We ran r²SCAN on chlorine incorporated on the sulfur sublattice (site 5 of 6) in Zn$_7$S$_6$Te (space group P1, #1) (substituted fraction x = 1/12) and found that its length of lattice vector a is 3.931 Å, its cell length b is 8.752 Å, its lattice constant c is 9.576 Å, its average bond length at the dopant site (4 nearest neighbors) is 2.563 Å and its volume change per atom is 2.653 %.

We ran AM05 on the (100) Cu$_2$SnS$_3$ surface (space group Cmc2$_1$, #36) (slab thickness = 11.4 Å) and found that its theoretical min. direct gap is 0.447 eV.

We ran GGA-PBEsol on Ga substituting for Cd (site 4 of 6) in Cd6STe5 (space group P3m1) (1 in 18) (remark: doubtful) and found that its ΔE$_{sub}$ is 0.78 eV.

Experimentally, Ga2Te5 (I4/m) has a smallest direct gap of 1.36 eV (film, optical absorption corrected for scattering). We ran HSE on zinc incorporated on the gallium sublattice in Ga$_2$Te$_5$ (space group I4/m, #87) (25% Zn-doped) and found that its theoretical largest energy gap near the Fermi level is 1.343 eV and its theoretical energy gap between occupied and unoccupied states is 0.000 eV.

We ran mBEEF on a (110) film of MgNi2Ga (about 8 Å thick, with Al for the outermost Ga) and found that its work function φ is 4.46 eV.

We ran r²SCAN on scandium incorporated on the titanium sublattice in Ti$_3$Ir$_2$Sn$_3$ (space group P-62m, #189) (substituted fraction x = 1/9) and found that its length of lattice vector a is 7.421 Å, its lattice constant c is 3.022 Å, its average bond length at the dopant site (12 nearest neighbors) is 2.940 Å and its volume change per atom is 1.212 %.

We ran GGA-PBEsol on a neutral chromium vacancy (site 1 of 2) in CrIr$_2$Rh (space group Amm2, #38) (vs. pure elements, 32 atoms/cell) and found that its E$_f$ is 2.47 eV.

When neutral antisite yttrium on the zinc sublattice in Y$_2$FeZnC (space group P4/mmm, #123) (periodic cell with 30 atoms) is calculated with PBEsol+DMFT, the largest local d moment surviving at long times in the paramagnet is 0.415 Bohr magnetons and the maximum instantaneous local moment of a d shell is 1.869 Bohr magnetons.

We ran HSE on CsClF$_6$ (space group R-3m, #166) and found that its theoretical bandgap is 4.31 eV.

We ran r²SCAN on neutral antisite antimony on the palladium sublattice in Pd$_2$Sn$_4$Sb (space group R-3m, #166) (periodic cell with 28 atoms) and found that its average DOS within approximately ±0.4 eV of the Fermi level is 0.402 states/eV per atom.

When the (001) lacunar spinel V$_4$GeSe$_8$ surface (slab thickness = 10.0 Å) is calculated with r²SCAN (remark: doubtful: the result may owe much to the strain of another method's geometry), the largest on-site spin moment is 1.519 Bohr magnetons.

We ran GGA-PBEsol on ordered Ga$_{0.25}$Al$_{0.75}$P (space group Pmm2, #25) and found that its theoretical largest energy gap near the Fermi level is 1.455 eV and its theoretical energy gap between occupied and unoccupied states is 1.455 eV.

We ran r²SCAN on AgCuIn$_4$ (space group P4/mmm, #123) and found that its average DOS within approximately ±0.4 eV of the Fermi level is 0.336 states/eV per atom.

When the (010) surface of YWO4 (space group Cmmm) (6.9 Å film) is calculated with r²SCAN, the average DOS within approximately ±0.2 eV of the Fermi level is 0.647 states/eV per atom.

We ran r²SCAN on a (110) film of YNiCu (about 9 Å thick (on the ordered crystal's own axes), with Au for the outermost Cu) and found that its work function φ is 3.64 eV.

When Mg$_4$SnSb (space group P4/mmm, #123) is calculated with PET-OMat-S (machine-learned potential), the softest optical mode frequency at q = 0 (negative if unstable) is 58.16 cm⁻¹.

We ran r²SCAN on copper incorporated on the cadmium sublattice in Ag$_2$CdSiSe$_4$ (space group I-42m, #121) (substituted fraction x = 1/4) and found that its length of lattice vector a is 5.768 Å, its lattice constant c is 12.09 Å, its average bond length at the dopant site (4 nearest neighbors) is 2.472 Å and its volume change per atom is -2.288 %.

We ran r²SCAN on Co$_4$PtNi (space group P6/mmm, #191) and found that its magnetization M is 1.52 μB per atom.

We ran r2SCAN+rVV10 on a sheet of Ta$_2$WS$_5$Se (space group Cm, #8) (1 monolayer) and found that its enthalpy of formation is -1.04 eV/atom.

When germanium incorporated on the bismuth sublattice (site 2 of 2) in triclinic BiTaO$_4$ (substituted fraction x = 1/4) is calculated with LDA (remark: doubtful: it includes the strain energy of another functional's geometry), the ΔE$_{sub}$ is 1.72 eV.

We ran r²SCAN on the (101) Nb$_5$Al$_3$ surface (space group I4/mcm, #140) (slab thickness = 11.3 Å) and found that its mean distance to the closest neighbouring atom is 2.670 Å, its slab thickness between the outermost nuclei is 9.760 Å and its separation of the closest pair of atoms is 2.486 Å.

We ran r²SCAN on a neutral Co vacancy (site 2 of 2) in NbWCo6 (space group P-6m2) (24-atom cell) (remark: doubtful) and found that its total spin moment m$_s$ of the cell is 7.422 Bohr magnetons.

We ran LDA on a (111) film of PrSn3 (about 8 Å thick) and found that its spin polarization ratio near the Fermi energy is 85.40 % and its largest on-site spin moment is 2.118 Bohr magnetons.

When La$_3$RhIn$_4$ (space group Im-3m, #229) is calculated with GGA-PBEsol, the theoretical bandgap is 0.00 eV.